Computed values

r2SCAN run on TiNb2TaO8 in Pm, (010) in-plane biaxial strain of -0.8% finished: longest distance from Ta to its first shell of neighbours = 2.021 Å, strain normal to the (010) plane = 0.737 %
PBE run on C1b MnCoSb finished: density of states within about 0.2 eV of the Fermi level = 0.590 states/eV per atom, mean Fermi velocity = 3.293 10⁵ m/s, spin polarisation near the Fermi level = 85.58 %, largest spin moment on one atom = 3.209 μB
r2SCAN run on Hf2ZrS2Se4, sheet, +0.75% uniaxial strain in its plane, at right angles to a shortest lattice vector (remark: without LO-TO splitting) finished: highest zone-center phonon = 302 cm-1
r2SCAN run on D03 Fe3Ga (remark: doubtful) finished: volume = 12.1 Å³/atom [lab value: Fe3Ga (Pm-3m): volume 12.67 Å³/atom (diffraction)]
PBE run on lutetium orthoaluminate in R3c finished: electron effective mass = 0.38 m_e
PBEsol run on LaAuCoGe2 in I-4m2 finished: density = 9.696 g/cm³, mean distance to the nearest neighbour = 2.645 Å, lattice constant a = 4.204 Å, lattice constant c = 10.47 Å, mean distance from the Au site to its 4 nearest neighbours = 2.499 Å
PBE0 run on Al2SbAs in P-4m2 finished: theoretical band gap = 2.05 eV
PET-OMAD-S (machine-learned potential) run on Ti2WCN2 in P3m1 finished: shear modulus (Hill average) = 143.7 GPa, Young's modulus (Hill average) = 366.8 GPa, elastic constant C11 = 457.8 GPa, elastic constant C12 = 151.0 GPa, elastic constant C13 = 209.0 GPa, elastic constant C33 = 409.3 GPa